Compound	Space group	Functional	Average volume per atom [Å^3/atom]	observed
CaSiO3	R-3c	MACE-MPA-0 (machine-learned potential)	9.4	CaSiO3 (P-1): volume = 13.36 Å³/atom (diffraction)
YCrAsS	No. 129	DFT (PBEsol)	19.8	-